Computed values

ScCu4Sn [F-43m] by DFT (r2SCAN) => heat of formation -0.2 eV/atom
AcGaN [R-3m] by DFT (r2SCAN) => K0 87 GPa
MgV2O5 [Cmcm] by r2SCAN+U+rVV10 => theoretical direct gap Eg^dir 2.27 eV
BeZnSi2P4 [I-4] by DD-RSH-CAM with spin-orbit coupling => theoretical energy band gap 2.0 eV
TaNb2B4 [Immm], (015) surface by DFT-PBEsol => surface formation energy 3.2 J/m^2
Sr2InOsO6 [P21/c] by DFT (r2SCAN) => modulus of elasticity in shear 70 GPa, elastic modulus (E) 184 GPa
CeHf2N4 [Pnma] by DFT (r2SCAN) => heat of formation -1.8 eV/atom
Zr5Zn4 [P63/mcm] by DFT (r2SCAN) => modulus of elasticity in shear 47 GPa, elastic modulus (E) 122 GPa
ordered Cd0.25Zn0.75S [P-43m] by hybrid DFT (HSE06) => theoretical energy band gap 2.9 eV [measured: Cd0.25Zn0.75S (alloy, P63mc): band gap 3.2 eV (film, optical absorption)]
Rh2Pd13 [P-1] by DFT-PBEsol (remark: the magnetic order is undecided) => total magnetic moment per atom 0.1 μ_B/atom
TbSbTe3 [R3m] by r2SCAN+rVV10 => V/N 33 Å³/atom
InGaTe [I41md] by DFT (r2SCAN) => heat of formation -0.2 eV/atom
CsPaO3 [Pm-3m], (3 1 0) surface by DFT (r2SCAN) => surface formation energy 0.8 J/m^2
ordered Mg0.4Cd0.6S [I-4m2] by r2SCAN+rVV10 => mass density 3.79 g/cm^3, ΔE vs. competing phases 25 meV atom⁻¹, cohesive energy Ec 3.42 eV/atom
InGaSiTeSe [P3m1] by hybrid DFT (HSE06) => theoretical direct gap Eg^dir 1.30 eV, theoretical band gap with SOC 1.20 eV
Zr3O2 [R-3c] by DFT (r2SCAN) => K0 189 GPa
PbBi2Se4 [R-3m] by G0W0@r2SCAN (with r2SCAN's spin-orbit coupling added) => theoretical lowest direct energy gap at the G0W0 level including spin–orbit interaction 0.31 eV, theoretical energy of the minimum direct gap above Eg in G₀W₀ with SO coupling 0.00 eV
Na2SnTeO6 [P21/c], ion: Cu, by: interstitial, directions: 1 by a search for hops corrected in HSE06 (with a learned potential, which alone relaxed some or all structures) (remark: here with no correction for the supercell's size) => lowest barrier to long-range interstitial Cu migration with the HSE06 hybrid functional 0.52 eV
Ca3C3Br2 [Cmcm] by hybrid DFT (HSE06) => theoretical direct gap Eg^dir 2.06 eV, theoretical band gap with SOC 1.97 eV
Cd2ZnTe2Se [Imm2] by DFT (r2SCAN) => electronic dielectric permittivity εel (r2SCAN meta-GGA) 7.39
InGeTe2 [R-3m] by r2SCAN+rVV10 => elongation ratio of the Wulff shape 1, flatness of the equilibrium crystal habit 1.039, percentage of total facet area from the dominant form in the equilibrium morphology 21 %, weighted surface energy γ̄ (Wulff shape) 0.39 J/m^2, formation energy E_f of 5 nm NPs -0.109 eV/atom, sphericity of the Wulff shape 0.97
Ag2CdSiSe2S2 [C2], N_S center by r2SCAN, against HSE06's band edges => acceptor ionisation energy (EA − EV) 0.68 eV, deepest defect energy level (above the VBM or below the CBM, whichever is closer) 0.68 eV
Hf4InN [P2/m], isolated Co impurity by DFT (r2SCAN) => ΔH_sol(Co) 0.57 eV, cobalt solution energy E_sol at saturation 1.39 eV, Co-induced volume change per dopant atom -7.5 Å3
ordered AgIn0.5Ga0.5O2 [P-3m1], neutral V_O center, O-rich chemical potentials by DFT (r2SCAN) => formation energy 3.5 eV
Na4ThMo4O16 [I41/a] by hybrid DFT (HSE06) => theoretical direct gap Eg^dir 5.42 eV
brownmillerite Ba2In2O5 by DFT (r2SCAN) => total magnetic moment per atom 0.0 μ_B/atom
BaMg6Si2 [C2/m] by DFT (r2SCAN) => V/N 25 Å³/atom
V4Ge2C [Pbam] by DFT (r2SCAN) => theoretical energy band gap 0.0 eV
PbTeSe3 [Pnma] by r2SCAN+rVV10 => heat of formation -0.3 eV/atom
Ru6Al5Ge [Cmmm] by r2SCAN+rVV10 => V/N 13 Å³/atom
OsPdSb6 [C2/m], (1 0 0) surface by r2SCAN+rVV10 => workfunction 4.6 eV
sanbornite (BaSi2O5), spin-paired calculation by DFT (r2SCAN) => mass density 3.76 g/cm^3, cohesive energy Ec 6.37 eV/atom [measured: BaSi2O5 (sanbornite (β, orthorhombic), Pnma): density 3.7 g/cm³]